Simulation summary

r2SCAN+D3(BJ)-ATM run on zinc-blende BP (F-43m), +2.25% biaxial strain in the (001) plane (remark: without LO-TO splitting) finished: maximum zone-center phonon frequency (no LO-TO splitting) = 799 cm-1 [experiment: unstrained BP (zinc blende, F-43m): highest zone-centre phonon = 794 cm⁻¹ (300 K, Raman scattering)]
PET-OMat-S (machine-learned potential) run on Mn6Pt5Co (Pmmm) (remark: without LO-TO splitting) finished: maximum zone-center phonon frequency (no LO-TO splitting) = 273 cm-1
DFT (PBE) run on Na4MgTe2Cl2 (I4/mmm), ε_[110] = -0.75%, uniaxial (remark: without LO-TO splitting) finished: maximum zone-center phonon frequency (no LO-TO splitting) = 283 cm-1
rigid-ion Morse (force field) run on TiSiO4 (P2) (remark: without LO-TO splitting) finished: maximum zone-center phonon frequency (no LO-TO splitting) = 1028 cm-1
DFT (PBEsol) run on RbTlBr4 (P2_1/c) (remark: without LO-TO splitting) finished: maximum zone-center phonon frequency (no LO-TO splitting) = 176 cm-1
DFT (PBE) run on ordered AlP0.5As0.5 (P-4m2), under +1.8% shear between [100] and [001] (remark: without LO-TO splitting) finished: maximum zone-center phonon frequency (no LO-TO splitting) = 404 cm-1
DFT (PBEsol) run on ordered Cd0.5Zn0.5S (P3m1), ε_[0001] = -1%, uniaxial (remark: without LO-TO splitting) finished: maximum zone-center phonon frequency (no LO-TO splitting) = 328 cm-1
r2SCAN meta-GGA run on Al3As2P (P3m1) (remark: without LO-TO splitting) finished: maximum zone-center phonon frequency (no LO-TO splitting) = 435 cm-1
DFT (PBEsol) run on ordered Hf0.5Ti0.5S2 (P2_1/m) (remark: without LO-TO splitting) finished: maximum zone-center phonon frequency (no LO-TO splitting) = 357 cm-1
SevenNet-0 (machine-learned potential) run on PbSrTi2O6 (Pmm2) (remark: without LO-TO splitting) finished: maximum zone-center phonon frequency (no LO-TO splitting) = 757 cm-1
DFT-LDA run on 2H delafossite AgInO2, under biaxial strain of -3% in the (0001) plane (remark: without LO-TO splitting) finished: maximum zone-center phonon frequency (no LO-TO splitting) = 682 cm-1 [experiment: unstrained AgInO2 (3-layer polytype, R-3m): highest zone-centre phonon = 614 cm⁻¹ (powder, Raman)]
DFT (PBEsol) run on LiCaMg2 (P4/mmm), under biaxial strain of +3.6% in the (001) plane (remark: without LO-TO splitting) finished: maximum zone-center phonon frequency (no LO-TO splitting) = 298 cm-1